{"compound": "LiFeAs", "space_group": "P4/nmm", "method": "r2SCAN", "net spin moment [μB per atom]": 0.7}
{"compound": "wurtzite-derived ZnSiN2", "system": "(010) surface plane, 6.3 Å film", "method": "PBE", "average distance from each atom to its closest neighbor [Å]": 1.770, "distance between the top and bottom atomic planes of the slab [Å]": 5.218, "minimum nearest-neighbour distance [Å]": 1.665}
{"compound": "intermetallic CrAu4", "space_group": "No. 87", "method": "PBE", "D(E) averaged from about 0.2 eV below to about 0.2 eV above EF [states/eV per atom]": 0.493, "spin polarization near EF [%]": 28.01, "maximum atom-resolved spin moment [μ_B]": 3.595, "experiment": "ordered moment 3.2 μB (Au4X structure, for Cr, literature magnetic measurement)"}
{"compound": "w-BN", "system": "(10-10) surface plane, 11.1 Å film", "method": "revPBE", "computed band gap Eg [eV]": 3.9, "experiment": "bulk BN (phase not stated): band gap 5.9 eV (298 K)"}
{"compound": "WMo2S6", "space_group": "Cm", "system": "sheet, 3 layers", "method": "r2SCAN+D3(BJ)", "cleavage energy Ecl [J m-2]": 0.5}
{"compound": "PbSn3O4", "space_group": "Amm2", "system": "sheet, 1 layer", "method": "r2SCAN+rVV10", "remark": "doubtful", "VBM depth below vacuum [eV]": 5.6}
{"compound": "AlTaO4", "space_group": "C2/m", "method": "HSE03", "computed band gap Eg [eV]": 5.5}
{"compound": "intermetallic Fe2Ni3", "space_group": "No. 12", "system": "(100) surface plane, 3.6 Å film", "method": "PBE", "remark": "doubtful: the k-mesh, or the interpolation on it, may be too coarse", "D(E) averaged from about 0.2 eV below to about 0.2 eV above EF [states/eV per atom]": 1.023, "spin polarization near EF [%]": -64.94}